KScS2 in C2 by PET-MAD-S 1.6 (machine-learned potential) => mean atomic volume 35.2 Å^3/atom [experimental value: KScS2 (R-3m): volume = 22.76 Å³/atom (292 K, diffraction)]
In<sub>2</sub>Al<sub>2</sub>NAs<sub>3</sub> in Amm2 by PET-OMat-S (machine-learned potential) => mean atomic volume 22.5 Å^3/atom
Ta<sub>4</sub>IrCu<sub>3</sub> in Pmmm, +1.5% uniaxial strain along [010] by HISS+SOC => mean atomic volume 15.1 Å^3/atom
NbRu<sub>6</sub>Si<sub>5</sub> in Cmmm by PET-OMat-S (machine-learned potential) => mean atomic volume 13.3 Å^3/atom
CdMg3Se2Te2 in R3m by MACE-MPA-0 (machine-learned potential) => mean atomic volume 31.4 Å^3/atom
VMoN<sub>2</sub> in P-6m2 by r²SCAN => mean atomic volume 9.3 Å^3/atom
Cs2Li4MoO6 in P-3m1 by GGA-PBEsol => mean atomic volume 12.9 Å^3/atom
C<sub>16</sub>H<sub>11</sub>ClO in P1 by r2SCAN+D3(BJ) => mean atomic volume 9.9 Å^3/atom [experimental value: volume = 10.22 Å³/atom (100 K, diffraction)]
Sc<sub>3</sub>GaAl<sub>2</sub>N<sub>6</sub> in Cm, -0.8% uniaxial strain along [001] by SCAN => mean atomic volume 12.1 Å^3/atom
KAuSe<sub>2</sub> in P4/mbm by LAK => mean atomic volume 28.6 Å^3/atom [experimental value: volume = 27.16 Å³/atom (diffraction)]
Ti5Ga2 in C2/m by GGA-PBEsol => mean atomic volume 15.7 Å^3/atom
ZrMoSi in Pnma, -0.75% biaxial strain in the (001) plane by r²SCAN => mean atomic volume 16.7 Å^3/atom
RbCuF<sub>6</sub> in R-3 by GGA-PBEsol (remark: doubtful: two programs disagree under PBEsol) => mean atomic volume 15.1 Å^3/atom
A15 V<sub>3</sub>Sn, -1.5% biaxial strain in the (111) plane by HSE12s => mean atomic volume 14.7 Å^3/atom [experimental value: unstrained V3Sn (Pm-3n): volume = 15.39 Å³/atom (diffraction)]
MnWCr10 in P-1 by PET-OMat-S (machine-learned potential) => mean atomic volume 12.0 Å^3/atom
Mg2Cu in P-3m1 by r²SCAN => mean atomic volume 18.3 Å^3/atom [experimental value: Mg2Cu (Fddd): volume = 18.22 Å³/atom (diffraction)]